| compound | symmetry | case | functional | remark | result | measured |
|---|---|---|---|---|---|---|
| rhombohedral Li2NbTaSe6 | #148 | - | PET-OMAD-S (machine-learned potential) | without LO-TO splitting | top zone-centre optical mode 315 cm⁻¹ | - |
| orthorhombic Mo2IrCu | #25 | P = 8 GPa | revTPSS | - | total DOS at the Fermi energy 0.652 states/eV per atom; mean Fermi velocity ⟨v_F⟩ 4.207 10⁵ m/s | - |
| rhombohedral Ti2Zr2MoC5 | #160 | +3% biaxial strain parallel to (0001) | WC | - | density of electronic states g(E) within roughly 0.2 eV on either side of the Fermi level 0.291 states/eV per atom | - |
| trigonal W2Mo2S3Se5 | #156 | +0.8% biaxial strain parallel to (0001) | GFN1-xTB (tight binding) | - | strain energy E_s 1.361 meV/atom; average of the two in-plane principal stresses (tension taken as positive) 1.463 GPa | - |
| Y2AsTe2S | P-3m1 | - | SevenNet-0 (machine-learned potential) | doubtful: it relaxed to a cell whose proportions differ from the given one's by over 8%; without LO-TO splitting | top zone-centre optical mode 230 cm⁻¹ | - |
| ZrCl | R-3m | - | PBE+D3(BJ) | - | mean Fermi velocity ⟨v_F⟩ 2.331 10⁵ m/s | - |
| HfZrS4 | - | sheet | PBE0@PBE | - | calculated band gap 2.82 eV | - |
| trigonal InB2N2Sb | #156 | - | r2SCAN+rVV10 | - | volume 12.1 Å³ per atom | - |
| HfVTe4 | - | sheet | PET-OMat-S (machine-learned potential) | - | ΔE_f -0.55 eV atom⁻¹ | - |
| rhombohedral ordered Sc0.5In0.5N | #166 | uniaxial strain ∥ [1-100]: +4.5%, transverse dimensions constant | PBEsol | - | strain energy E_s 26.70 meV/atom; uniaxial stress (tension positive) 15.18 GPa | - |
| monoclinic YSc2GaN4 | #10 | - | PET-MAD-S 1.6+D3(BJ) (machine-learned potential) | - | VRH shear modulus G 122.5 GPa; Young's modulus E in the Hill approximation 302.1 GPa; VRH Poisson's ratio 0.233; longitudinal wave speed c_L in a polycrystal 8.069 km/s; shear sound speed (polycrystalline) 4.760 km/s; θ_D from elastic constants 691.8 K | - |
| Cs2BiSbO4 | C2 | C2 order with 100% unlike pairs | PBE+D3(BJ) | - | calculated band gap 2.33 eV | - |
| trigonal Co2CuAl2 | #156 | - | PBEsol | - | volume 12.8 Å³ per atom | - |
| orthorhombic Ni3Ru2Al3 | #25 | - | revTPSS | - | density of electronic states g(E) within roughly 0.2 eV on either side of the Fermi level 0.858 states/eV per atom | - |
| D022 TaAl3 | #139 | - | PET-MAD-S 1.6 (machine-learned potential) | - | VRH shear modulus G 103.5 GPa; Young's modulus E in the Hill approximation 245.9 GPa; elastic constant C11 247.5 GPa; elastic constant C12 94.81 GPa; elastic constant C13 57.43 GPa; elastic constant C33 266.0 GPa | - |
| CdCl2 | R-3m | +1.5% biaxial strain in the (0001) plane | PET-OMat-S+D3(BJ) (machine-learned potential) | - | volume 25.6 Å³ per atom | unstrained CdCl2 (R-3m): volume = 24.94 Å³/atom (diffraction) |
| Bi2Sb2Te3Se3 | - | two-dimensional crystal, biaxial in-plane strain ε = +1.6% | HSE06@PBE | - | E_vac − E_CBM 4.89 eV | - |
| rhombohedral TiNbN2 | #166 | - | r2SCAN | - | volume 10.1 Å³ per atom | - |
| cubic Au2NiSn | #225 | - | r2SCAN | - | lattice parameter a 6.463 Å; volumetric mass density 14.06 g/cm^3; ⟨d_NN⟩ 2.799 Å | - |
| monoclinic AuCo4Al5 | #8 | - | PBEsol | - | magnetic moment 0.12 μ_B/atom | - |
| AuBi4 | P4/nbm | - | PBEsol | - | calculated band gap 0.00 eV | - |
| BaSrF4 | P4/mmm | +1% biaxial strain in the (100) plane | PBE+D3(BJ) | - | strain energy E_s 0.985 meV/atom; average of the two in-plane principal stresses (tension taken as positive) 0.930 GPa | - |
| monoclinic PtPdNi2 | #12 | - | PBEsol | - | density of electronic states g(E) within roughly 0.2 eV on either side of the Fermi level 1.497 states/eV per atom; mean Fermi velocity ⟨v_F⟩ 2.565 10⁵ m/s; spin polarization near E_F -68.26 %; maximum spin magnetic moment on a single atom 0.775 μ_B | - |
| triclinic BAlSbAs | #1 | - | PET-MAD-S 1.6 (machine-learned potential) | - | volume 20.8 Å³ per atom | - |
| rock-salt KBr | #225 | - | PBEsol | - | volume 35.2 Å³ per atom | volume = 35.69 Å³/atom (diffraction) |
| rhombohedral RbLuSe2 | #166 | +3% [0001] uniaxial strain | SevenNet-0+D3(BJ) (machine-learned potential) | - | strain energy E_s 4.842 meV/atom; uniaxial stress (tension positive) 1.792 GPa | - |
| tetragonal KLaHfSnO6 | #99 | +1.2% biaxial strain parallel to (001) | MACE-MPA-0 (machine-learned potential) | - | strain energy E_s 3.682 meV/atom; average of the two in-plane principal stresses (tension taken as positive) 3.479 GPa | - |
| monoclinic ordered Si0.5Ge0.5 | #8 | +2.4% [010] uniaxial strain | PBEsol | - | maximum distance from Ge to its first-shell neighbors 2.461 Å; average transverse strain -0.507 % | - |
| tetragonal HfWO5 | #107 | - | HSE06@PBE | - | calculated band gap 3.28 eV | - |
| Nb3HfO8 | Immm | - | PBEsol | - | ΔE_f -2.81 eV atom⁻¹ | - |
| Sb4As3I3 | C2/m | - | LDA | - | volume 29.3 Å³ per atom | - |
| trigonal TaWCN | #156 | - | PET-OMat-S (machine-learned potential) | - | ΔE_f -0.61 eV atom⁻¹ | - |